{"formula": "orthorhombic As2 Sc3 Se1", "sg": "Immm", "case": "(001) face, 11.5 Å thick film", "xc": "DFT-HSE06", "work function [eV]": 3.78}
{"formula": "orthorhombic Ba1 O6 Ru2", "sg": "Pbam", "case": "(100) face, 6.0 Å thick film", "xc": "DFT-HSE06", "remark": "doubtful: it includes the strain energy of another functional's geometry", "surface energy [J/m²]": 0.62}
{"formula": "monoclinic ordered Hg0.6Zn0.4S", "sg": "Cm", "case": "neutral point defect Hg_{Zn} (site 1 of 2), 30-atom simulation cell", "xc": "HSE12s", "computed widest gap near the Fermi level [eV]": 1.049, "computed gap between filled and empty levels [eV]": 1.049}
{"formula": "WMoS2Se2", "sg": "Pmm2", "case": "neutral S vacancy (next to 1 Mo and 2 W), 24-atom cell", "xc": "DFT-HSE06", "computed widest gap near the Fermi level [eV]": 0.597, "computed gap between filled and empty levels [eV]": 0.597, "lab value": "WMoS2Se2 (alloy, P63/mmc): optical gap = 1.74 eV (nanostructure, UV-Vis absorbance)"}
{"formula": "cobaltite (cobalt arsenic sulfide)", "case": "(010) face, 11.0 Å thick film", "xc": "DFT-r2SCAN", "computed smallest direct gap [eV]": 0.366}
{"formula": "tetragonal Al1 Cs1 Te2", "sg": "I4/mcm", "xc": "DFT-PBEsol", "volume [Å³ per atom]": 35.5}
{"formula": "monoclinic Ag2 Al5 Cu3", "sg": "Cm", "case": "point defect Pt_{Ag} (12-fold site), 16.7% Pt-doped", "xc": "DFT-r2SCAN", "density of states within about 0.4 eV of the Fermi level [states/eV per atom]": 0.202}
{"formula": "tetragonal ordered Hf0.5Ti0.5Ag", "sg": "P4mm", "case": "(110) face, 9.4 Å thick film", "xc": "DFT-PBEsol", "surface energy [J/m²]": 1.77}
{"formula": "orthorhombic ordered Be2Hf0.25Zr0.75", "sg": "Fmmm", "xc": "DFT-HSE06", "computed band gap [eV]": 0.00}
{"formula": "trigonal As1 Ga4 N1 P2", "sg": "P3m1", "case": "neutral point defect Ga_{As}, 32-atom simulation cell", "xc": "DFT-PBEsol", "density of states within about 0.4 eV of the Fermi level [states/eV per atom]": 0.071}
{"formula": "tetragonal ordered Ca3Sn0.5Si0.5O", "sg": "P4/mmm", "xc": "DFT-HSE06", "computed band gap [eV]": 0.43}
{"formula": "rhombohedral N1 Sc2 Sn1", "sg": "R-3m", "case": "(11-20) face, 6.5 Å thick film", "xc": "DFT-HSE06", "density of states within about 0.2 eV of the Fermi level [states/eV per atom]": 0.447}
{"formula": "orthorhombic Ni4 Si4 Zr3", "sg": "Immm", "case": "point defect Ti_{Zr} (12-fold site), 1 out of 9", "xc": "DFT-r2SCAN", "lattice constant a [Å]": 3.834, "lattice constant b [Å]": 6.368, "lattice constant c [Å]": 12.62, "mean distance from the doped site to its 12 nearest neighbours [Å]": 2.748, "change in volume per atom [%]": -1.094}
{"formula": "hexagonal Au1 C2 In1 Ti4", "sg": "P-6m2", "xc": "r²SCAN-L", "density of states within about 0.4 eV of the Fermi level [states/eV per atom]": 0.601}
{"formula": "IrCo8", "sg": "I4/mmm", "xc": "HSEsol", "computed band gap [eV]": 0.00}
{"formula": "orthorhombic K1 Li2 Sb1", "sg": "Pmmn", "xc": "DFT-r2SCAN", "bulk modulus [GPa]": 18}
{"formula": "tetragonal Al1 Cu2 Pt1", "sg": "I-4m2", "case": "point defect Ge_{Al}, 1 out of 8", "xc": "DFT-r2SCAN", "lattice constant a [Å]": 3.760, "lattice constant c [Å]": 7.375, "mean distance from the doped site to its 12 nearest neighbours [Å]": 2.655, "change in volume per atom [%]": 0.289}
{"formula": "orthorhombic Ag1 Au4 Ba2 Zn3", "sg": "C222", "case": "point defect Sr_{Ba}, 1 out of 6", "xc": "DFT-PBEsol", "substitution energy [eV]": 0.01}
{"formula": "Nb2Mo", "sg": "I4/mmm", "xc": "MACE-MPA-0 (machine-learned potential)", "shear modulus (Hill average) [GPa]": 39.08, "Young's modulus (Hill average) [GPa]": 110.3, "elastic constant C11 [GPa]": 368.6, "elastic constant C12 [GPa]": 125.2, "elastic constant C13 [GPa]": 132.7, "elastic constant C33 [GPa]": 358.6}
{"formula": "tetragonal ordered ZnSe0.25S0.5Te0.25", "sg": "I-4", "xc": "SevenNet-l3i5 (machine-learned potential)", "energy of formation [eV per atom]": -0.68}
{"formula": "EuRh2Ge2", "sg": "I4/mmm", "xc": "DFT-HSE06", "computed band gap [eV]": 0.00}
{"formula": "monoclinic Hf1 S2 Se2 Ta1", "sg": "Cm", "case": "isolated sheet, 2 monolayers", "xc": "rVV10", "cleavage energy [J/m²]": 0.45}
{"formula": "orthorhombic In3 La2 Mg1 Zn4", "sg": "C222", "xc": "DFT (LDA)", "density of states within about 0.4 eV of the Fermi level [states/eV per atom]": 0.414}
{"formula": "hexagonal Ag6 La1 Sr2", "sg": "P6/mmm", "xc": "SevenNet-0 (machine-learned potential)", "elastic constant C44 [GPa]": 17.27, "Poisson's ratio (Hill average)": 0.334, "longitudinal speed of sound in a polycrystal [km/s]": 3.293, "transverse speed of sound in a polycrystal [km/s]": 1.645, "elastic Debye temperature [K]": 184.4}
{"formula": "MnFe3", "sg": "P4/mmm", "xc": "DFT (LDA)", "net moment [μB per atom]": 1.72}
{"formula": "HfRuFeGa", "sg": "F-43m", "case": "(110) surface, 8.6 Å film", "xc": "DFT-r2SCAN", "mean distance to the nearest neighbour [Å]": 2.587, "distance between the film's outermost nuclei [Å]": 6.668, "shortest distance between two atoms [Å]": 2.545}
{"formula": "Au3AgBi2In2", "sg": "Pmmm", "xc": "HISS", "computed band gap [eV]": 0.00}
{"formula": "MAX-phase V2GaC", "case": "point defect Mg_{V}, 1 out of 16", "xc": "DFT-HSE06", "remark": "doubtful: it includes the strain energy of another functional's geometry", "substitution energy [eV]": 2.04}
{"formula": "Ca3Cu2Ni2As4", "sg": "P-3m1", "xc": "PBEsol+DMFT", "largest lasting moment of a d shell in the paramagnet [μB]": 0.080, "largest instantaneous moment of a d shell [μB]": 1.030}
{"formula": "PbRu2O6", "sg": "P-31m", "case": "neutral O vacancy, 27-atom cell", "xc": "DFT-PBEsol", "computed gap between filled and empty levels [eV]": 0.000}
{"formula": "rhombohedral As6 Co6 Mn2 Ti1", "sg": "R-3", "xc": "DFT-r2SCAN", "density [g/cm³]": 7.207, "mean distance to the nearest neighbour [Å]": 2.347, "lattice constant a [Å]": 6.603, "lattice constant c [Å]": 17.59, "mean distance from Ti to its 6 nearest neighbours [Å]": 2.627, "mean distance from Mn to its 6 nearest neighbours [Å]": 2.692}
{"formula": "BiTaO4", "sg": "P-1", "case": "Nb substituting for Bi (site 1 of 2), 1 in 4", "xc": "DFT-r2SCAN", "remark": "doubtful: differences from other cells or methods may come from unequal k-meshes, smearings or other settings", "largest spin moment on one atom [μB]": 1.102}